Q: What does PET-OMat-S (machine-learned potential) give for delta′-NbN in P63/mmc (started as P63/mmc)?
A: The Voigt–Reuss–Hill shear modulus is 176.4 GPa, the VRH Young's modulus is 447.9 GPa, the C11 is 546.8 GPa, the C12 is 226.8 GPa, the C13 is 188.1 GPa and the C33 is 620.5 GPa.
Experimentally, NbN (hexagonal epsilon, P63/mmc) has a shear modulus of 201 GPa (ceramic, 300 K, ultrasonic measurements). Experimentally, NbN (hexagonal) has a Young's modulus of 480 GPa.

Q: What does PBE+D3(BJ) give for HfSiO4 in F-43m?
A: The static dielectric constant κ is 3.9.
When HfSiO4 (amorphous) is measured, the static permittivity is 11.

Q: What does PBE give for an atomically thin sheet of FeBiSbTe₄?
A: The formation energy is -0.01 eV per atom.

Q: What does LDA give for LiPbGe in P6₃/mmc?
A: The lowest optical phonon frequency at Γ (imaginary shown as negative) is 17.95 cm-1.

Task: estimate the PBE+U result for HfTiV₂O₈ in Pm (+2.4% (010) biaxial strain) (remark: doubtful: it includes the strain energy of another functional's geometry).
Answer: strain energy per atom -1.495 meV atom⁻¹

Task: estimate the MEAM (force field) result for bcc Ti (at 2 GPa).
Answer: V/N 17.1 A^3/atom
Measurements on Ti (Im-3m) at ambient pressure find a volume of 17.68 Å³/atom (298 K, diffraction).

Q: What does GFN1-xTB (tight binding) give for W₂MoS₆ in P3m1 (-3% (0001) biaxial strain) (remark: doubtful: it relaxed to a cell whose proportions differ from the given one's by over 8%)?
A: The calculated lowest direct bandgap is 1.616 eV.

Task: estimate the SCAN result for Fe₃GeS₄O in P6̄m2 (+2.4% (0001) biaxial strain).
Answer: magnetic moment 1.32 μB/atom

Q: What does PBE+U give for Cs₃GdCl₆ in Fm3̄m?
A: The V/N is 42.4 A^3/atom.

Task: estimate the PBEsol result for Cs4HfSnCl12 in R-3m (+1.5% biaxial strain in the (10-10) plane).
Answer: out-of-plane strain normal to (101̄0) -0.968 %

Q: What does PET-OMat-S (machine-learned potential) give for YScTa₂O₈ in P2 (-0.75% (010) biaxial strain)?
A: The V/N is 12.4 A^3/atom.

Q: What does PET-OMat-S+D3(BJ) (machine-learned potential) give for PbCdI₄ in P3m1?
A: The V/N is 38.4 A^3/atom.

Task: estimate the r²SCAN result for CsCl-type LiMg (at 1.5 GPa).
Answer: V/N 19.3 A^3/atom

Q: What does PBEsol give for Ta3Nb3V2N8 in P3m1 (-2.4% biaxial strain in the (0001) plane)?
A: The out-of-plane strain normal to (0001) is 0.926 %.

Task: estimate the CHGNet 0.3.0 (machine-learned potential) result for Al₂InGaO₆ in P3̄m1 ([0001] axis strained uniaxially by +1.5%).
Answer: strain energy per atom 1.863 meV atom⁻¹ and uniaxial stress σ (positive in tension) 3.501 GPa

Task: estimate the PBEsol result for PbAl₂ZrO₆ in Imm2.
Answer: longest Pb bond length in the first coordination shell 2.535 angstrom

Q: What does LDA give for SnO in Cmce (remark: doubtful: it includes the strain energy of another functional's geometry)?
A: The formation energy is -1.44 eV per atom.
In experiments on SnO (tetragonal, P4/nmm), the formation enthalpy is -280.71 kJ/mol (298 K).

Task: estimate the r²SCAN result for RbKCa₂F₆ in Fm3̄m (remark: doubtful).
Answer: directionally averaged hole effective mass (harmonic mean) 3.709 m₀

Task: estimate the GW (G₀W₀@PBE) result for Na₂PtH₆ in Fm3̄m.
Answer: calculated lowest direct bandgap 6.545 eV

Task: estimate the rVV10 result for MoAsF in R3m ([11̄00] axis strained uniaxially by +0.75%).
Answer: calculated band-gap energy 1.11 eV

Task: estimate the LDA result for wurtzite AlN (at 9 GPa).
Answer: me* 0.32 m₀

Q: What does PBE give for NbMoAs₄ in Cm?
A: The formation energy is -0.38 eV per atom.

Q: What does PBE+U give for Na₂CoMnO₄ in P2/c?
A: The magnetic moment is 0.38 μB/atom.

Task: estimate the r²SCAN result for ZrTaNb₂N₄ in Pmm2 (-1% (001) biaxial strain).
Answer: lattice parameter a 2.982 angstrom, b-axis length 5.515 angstrom, cell parameter along the c axis 5.260 angstrom, mass per unit volume 9.867 g/cm3, mean nearest-neighbor separation 2.197 angstrom and shortest bond length from Ta to its first coordination sphere 2.211 angstrom